compound	symmetry	case	functional	remark	volume [Å³ per atom]	expt.
AlB₂N₂P	P3m1	at 2 GPa	DFT (PBEsol)	-	9.3	-
ScCr₄C₄	I4/m	-	DFT (PBEsol)	-	9.9	-
BaFePtP₂	F222	-3% [110] uniaxial strain	CHGNet 0.3.0 (machine-learned potential)	-	20.0	-
Sn3Pb3S2Te4	Pm	+0.5% uniaxial strain along [100]	N12	-	30.9	-
GaAl₅P₄As₂	Cm	-	DFT (PBEsol)	-	21.2	-
PdAu₃Sn₆	P3m1	-1.6% (0001) biaxial strain	DFT (PBEsol)	-	22.8	-
C₁₀H₈Br₂Fe	P2₁	at 3 GPa	PET-OMat-S+D3(BJ) (machine-learned potential)	-	9.6	C10H8Br2Fe (P21) at ambient pressure: volume 11.53 Å³/atom (100 K, diffraction)
VW₃O₈	Pmmn	-	DFT (PBEsol)	-	10.7	-
LuV4Cu3O12	Im-3	-	SevenNet-0 (machine-learned potential)	-	10.1	-
BiO₂	P4₂/mnm	Imma symmetry before relaxation	optB88-vdW	-	16.4	BiO2 (P21/m): volume 23.80 Å³/atom (298 K, diffraction)
Sr₂Mn₄Si₃Ge	Amm2	at 6 GPa	SevenNet-0 (machine-learned potential)	-	16.8	-
Bi₂YS₄Cl	C2/m	at 0.5 GPa	PET-OMat-S (machine-learned potential)	-	24.7	-
Rb₂HgSnSe₄	I4̄2m	-	HSE06 hybrid DFT	-	31.8	-
MnFe₂PtNi₂	P4mm	-	r2SCAN meta-GGA	doubtful	12.6	-
In₅AuSb₆	C222	-	PET-MAD-S 1.6 (machine-learned potential)	-	33.8	-
Pd₅Au	P4/mmm	-	PET-OMAD-S (machine-learned potential)	-	14.9	-
PbMgSn₂SeS₃	Cm	-	DFT (PBEsol)	-	23.7	-
C₃H₆O	P2₁/c	-	r2SCAN+D3(BJ)	-	8.2	volume 8.06 Å³/atom (293 K, diffraction)
BaSrAu₂S₂F₂	P4mm	-	r2SCAN meta-GGA	-	19.8	-
Ba2SiO4	P21/m	-	DFT (PBEsol)	-	17.6	Ba2SiO4 (Pnma): volume 15.84 Å³/atom (diffraction)
ScTaNb	P3m1	-	MACE-MPA-0 (machine-learned potential)	-	19.4	-
Hf5Ga4	P63/mcm	-	HSE06 hybrid DFT	-	19.0	-
PdPt₃In₄	Im3̄m	+0.75% [110] uniaxial strain	HISS+SOC	-	17.4	-
GaAl₂BP₄	Imm2	-	r2SCAN meta-GGA	-	18.4	-